{"formula": "CaCoNiSn2", "sg": "I-4m2", "xc": "PET-OMat-S (machine-learned potential)", "remark": "without LO-TO splitting", "top zone-centre optical mode [cm⁻¹]": 231}
{"formula": "Cr2Nb2RuN5", "sg": "Imm2", "xc": "MACE-MPA-0 (machine-learned potential)", "remark": "without LO-TO splitting", "top zone-centre optical mode [cm⁻¹]": 459}
{"formula": "BaSr2GaO4F", "sg": "I4/mcm", "xc": "SevenNet-l3i5+D3(BJ) (machine-learned potential)", "remark": "without LO-TO splitting", "top zone-centre optical mode [cm⁻¹]": 634}
{"formula": "Lu2Ge2O7", "sg": "P43212", "xc": "r²SCAN", "remark": "without LO-TO splitting", "top zone-centre optical mode [cm⁻¹]": 902}
{"formula": "SnZnPb2S4", "sg": "R-3m", "xc": "PET-OMAD-S (machine-learned potential)", "remark": "without LO-TO splitting", "top zone-centre optical mode [cm⁻¹]": 249}
{"formula": "ZnPt2", "sg": "P63/mmc", "xc": "PET-OMat-S (machine-learned potential)", "remark": "without LO-TO splitting", "top zone-centre optical mode [cm⁻¹]": 204}
{"formula": "rock-salt TaC", "xc": "LDA", "remark": "without LO-TO splitting", "top zone-centre optical mode [cm⁻¹]": 569}
{"formula": "LiNO3", "sg": "R-3c", "case": "+1.5% uniaxial strain along [1-100], other dimensions held", "xc": "PBEsol", "remark": "without LO-TO splitting", "top zone-centre optical mode [cm⁻¹]": 1408, "experiment": "unstrained LiNO3 (R-3c): highest zone-centre phonon = 1385 cm⁻¹ (single crystal, polarized Raman spectroscopy)"}
{"formula": "AgCuTi", "sg": "P6/mmm", "xc": "EAM (force field)", "remark": "without LO-TO splitting", "top zone-centre optical mode [cm⁻¹]": 330}
{"formula": "CuNiRh6", "sg": "C2/m", "xc": "MACE-MPA-0 (machine-learned potential)", "remark": "without LO-TO splitting", "top zone-centre optical mode [cm⁻¹]": 208}
{"formula": "AgPd2Mg", "sg": "Fm-3m", "xc": "MACE-MPA-0 (machine-learned potential)", "remark": "without LO-TO splitting", "top zone-centre optical mode [cm⁻¹]": 213}
{"formula": "Ni5Fe2Nb", "sg": "I4/mmm", "xc": "r²SCAN", "remark": "without LO-TO splitting", "top zone-centre optical mode [cm⁻¹]": 289}
{"formula": "SnAl2PtO6", "sg": "R3", "xc": "MACE-MPA-0 (machine-learned potential)", "remark": "without LO-TO splitting", "top zone-centre optical mode [cm⁻¹]": 644}
{"formula": "InSc3S6", "sg": "Cmc21", "xc": "PET-MAD-S 1.6 (machine-learned potential)", "remark": "without LO-TO splitting", "top zone-centre optical mode [cm⁻¹]": 366}
{"formula": "NiIr8", "sg": "I4/mmm", "xc": "PBEsol", "remark": "without LO-TO splitting", "top zone-centre optical mode [cm⁻¹]": 204}
{"formula": "In3BP4", "sg": "Amm2", "xc": "MACE-MPA-0 (machine-learned potential)", "remark": "without LO-TO splitting", "top zone-centre optical mode [cm⁻¹]": 495}
{"formula": "ZnCuV2", "sg": "Ama2", "xc": "SevenNet-0 (machine-learned potential)", "remark": "without LO-TO splitting", "top zone-centre optical mode [cm⁻¹]": 307}
{"formula": "LaLiIn", "sg": "P63/mmc", "xc": "PET-MAD-S 1.6 (machine-learned potential)", "remark": "without LO-TO splitting", "top zone-centre optical mode [cm⁻¹]": 351}
{"formula": "Au5Fe2Si", "sg": "Pbam", "xc": "PBEsol", "remark": "not the ground state; without LO-TO splitting", "top zone-centre optical mode [cm⁻¹]": 284}
{"formula": "SrPdTl", "sg": "P-62m", "xc": "r²SCAN", "remark": "without LO-TO splitting", "top zone-centre optical mode [cm⁻¹]": 133}
{"formula": "GaZnNb", "sg": "P63/mmc", "xc": "PBEsol", "remark": "without LO-TO splitting", "top zone-centre optical mode [cm⁻¹]": 260}
{"formula": "TaYS4", "sg": "P2/m", "xc": "rVV10", "remark": "without LO-TO splitting", "top zone-centre optical mode [cm⁻¹]": 339}
{"formula": "GaLi2Ca", "sg": "Fm-3m", "xc": "PET-OMAD-S (machine-learned potential)", "remark": "without LO-TO splitting", "top zone-centre optical mode [cm⁻¹]": 324}
{"formula": "Mg4CsPAs2", "sg": "P4/mmm", "xc": "r²SCAN", "remark": "without LO-TO splitting", "top zone-centre optical mode [cm⁻¹]": 326}
{"formula": "NbPb2O4", "sg": "I4/mmm", "xc": "MACE-MPA-0 (machine-learned potential)", "remark": "without LO-TO splitting", "top zone-centre optical mode [cm⁻¹]": 461}
{"formula": "Ir3MoHf4", "sg": "I4/mmm", "xc": "PBEsol", "remark": "without LO-TO splitting", "top zone-centre optical mode [cm⁻¹]": 219}
{"formula": "SnPbTi4", "sg": "P-6m2", "xc": "SevenNet-0 (machine-learned potential)", "remark": "without LO-TO splitting", "top zone-centre optical mode [cm⁻¹]": 213}
{"formula": "Li2MgSiS4", "sg": "I-42m", "xc": "LDA", "remark": "without LO-TO splitting", "top zone-centre optical mode [cm⁻¹]": 540}
{"formula": "La6CoSn2", "sg": "P-62m", "xc": "PET-OMat-S (machine-learned potential)", "remark": "without LO-TO splitting", "top zone-centre optical mode [cm⁻¹]": 122}
{"formula": "TaWB", "sg": "P4/mbm", "xc": "PBEsol", "remark": "without LO-TO splitting", "top zone-centre optical mode [cm⁻¹]": 583}
{"formula": "AlCd2NaTe4", "sg": "I-42m", "xc": "r²SCAN", "remark": "without LO-TO splitting", "top zone-centre optical mode [cm⁻¹]": 308}
{"formula": "ScYNa2Te4", "sg": "P2/m", "xc": "PBEsol", "remark": "without LO-TO splitting", "top zone-centre optical mode [cm⁻¹]": 224}